Simulation summary

| Formula | Symmetry | System | Functional | Remark | Result | measured |
|---|---|---|---|---|---|---|
| Fe2BaS4 | I4/m | -1% strain applied along the [001] axis | AM05 | - | volume per atom 19 Å³/atom | - |
| wurtzite GaP | P63mc | -1% strain applied along the [11-20] axis | HSE06@PBE | - | theoretical smallest valence-to-conduction band gap at the same k-point 2.178 eV | GaP (P63mc): band gap 2.19 eV (nanostructure, film, 10 K, photoluminescence excitation) |
| Y2InScO6 | R3 | ε_biax = -1% in the (10-10) plane | PET-OMat-S (machine-learned potential) | - | strain energy E_s 1.750 meV atom⁻¹; avg. in-plane stress (+ = tension) -2.066 GPa | - |
| CoPdCaAs2 | P-4m2 | - | optB88-vdW | - | near-Fermi-level density of states (DOS, window half-width ≈ 0.4 eV) 0.681 states/eV per atom; largest on-site spin moment 1.173 Bohr magnetons | - |
| ordered Sn0.5Si0.5O2 | P21 | - | r2SCAN | - | formation enthalpy -2.2 eV atom⁻¹ | - |
| InAlNAs | R3m | on the lattice of InGaNAs | optB88-vdW | - | theoretical band gap E_g 0.0 eV | - |
| ordered AlP0.5As0.5 | P3m1 | ε_biax = +2.4% in the (0001) plane | PBEsol+D3(BJ) | - | theoretical smallest valence-to-conduction band gap at the same k-point 1.522 eV | - |
| NiMnAsBr | P3m1 | at 4 GPa | PW91 | - | magnetization M 0.7 μ_B/atom | - |
| SnCaLi2O4 | P-3m1 | - | LDA | - | volume per atom 13 Å³/atom | - |
| ordered W0.5Mo0.5Se2 | P-6m2 | - | rVV10 | without LO-TO splitting | highest-frequency Γ mode without LO–TO splitting 330 cm-1 | - |
| ordered Si0.5Ge0.5 | R-3m | - | rev-vdW-DF2 | - | near-Fermi-level density of states (DOS, window half-width ≈ 0.2 eV) 0.455 states/eV per atom; mean magnitude of the group velocity on the Fermi surface 11.04 10⁵ m/s | - |
| NaHF2 | R-3m | -2.4% strain applied along the [0001] axis | MACE-MPA-0 (machine-learned potential) | - | volume per atom 13 Å³/atom | unstrained NaHF2 (R-3m): volume 11.98 Å³/atom (diffraction) |
| ordered W0.25Mo0.75N | P-6m2 | +2% strain applied along the [1-100] axis | SevenNet-0 (machine-learned potential) | - | strain energy E_s 3.462 meV atom⁻¹; axial stress under uniaxial loading (tensile positive) 5.524 GPa | - |
| CoFeC2O6 | R-3 | ε_biax = -2.4% in the (0001) plane | LDA | - | magnetization M 0.7 μ_B/atom | - |
| LiBO2 | P21/c | -2.25% uniaxial strain along [001] | revTPSS | - | effective mass of electrons 0.61 m₀ | - |
| Au2Ti | I4/mmm | - | SevenNet-l3i5 (machine-learned potential) | - | volume per atom 17 Å³/atom | volume 16.74 Å³/atom (diffraction) |